Compound, Symmetry, Case, Method, Remark, Result, experimental value
cubic TaGaSr2O6, #225, -, DFT-PBEsol, -, unit-cell edge length a 7.887 Å; mass density 7.065 g/cm3; mean NN distance 2.134 Å, -
BaFe2PAs, I4mm, +2.4% uniaxial strain along [110], PET-OMat-S (machine-learned potential), -, ΔE vs. the undeformed cell 4.575 meV atom⁻¹; uniaxial stress (tension positive) 3.124 GPa, -
orthorhombic MoHfV2Se8, #65, -, DFT-HSE06, -, highest spin magnetic moment among all atomic sites 1.825 Bohr magnetons, -
monoclinic Sn2MoS6, #12, -3.6% biaxial strain in the (001) plane, rev-vdW-DF2, -, net spin moment 0.1 Bohr magnetons per atom, -
tetragonal CaSrF4, #129, -, DFT-PBEsol, -, mean atomic volume 15 Å³ per atom, -
rhombohedral NiPtFe2, #166, -, vdW-DF-cx, -, net spin moment 1.6 Bohr magnetons per atom, -
hexagonal ZrN, #194, -1.5% biaxial strain in the (0001) plane, DFT-PBE, doubtful, average electron speed at the Fermi level 4.689 10⁵ m/s, -
rhombohedral NbC, #160, -, optB88-vdW, -, D(E) averaged from about 0.2 eV below to about 0.2 eV above EF 0.453 states/eV per atom; average electron speed at the Fermi level 2.936 10⁵ m/s, -
rhombohedral TaTe2, #160, -, r2SCAN+rVV10, -, D(E) averaged from about 0.2 eV below to about 0.2 eV above EF 0.858 states/eV per atom; average electron speed at the Fermi level 2.721 10⁵ m/s, -
trigonal SiGe3, #156, +0.75% biaxial strain in the (0001) plane, DFT-r2SCAN, -, ΔE vs. the undeformed cell 1.517 meV atom⁻¹; average of the two in-plane principal stresses (tension taken as positive) 1.450 GPa, -
tetragonal Al4PSbAs2, #82, -, DFT-PBEsol, -, lowest zone-center optical phonon frequency (negative if imaginary) 87.43 cm-1, -
tetragonal CrCoNaF6, #102, -, PBE+U, -, heat of formation -2.8 eV atom⁻¹, -
hcp Tm, -, +3% biaxial strain in the (0001) plane, DFT (LDA), -, mean atomic volume 30 Å³ per atom, unstrained Tm (P63/mmc): volume 30.27 Å³/atom (diffraction)
orthorhombic perovskite MgGeO3, -, +3% uniaxial strain along [001], HSE06@PBE, -, calculated band gap 4.4 eV, "unstrained MgGeO3 (Pbca): optical gap 5.68 eV (polycrystal, 295 K, diffuse reflectance)"
B2 YMg, Pm-3m, -, BLYP, -, mean atomic volume 28 Å³ per atom, volume 27.20 Å³/atom (diffraction)
orthorhombic AgCu2Ti3, #59, -, AM05, -, D(E) averaged from about 0.4 eV below to about 0.4 eV above EF 0.568 states/eV per atom, -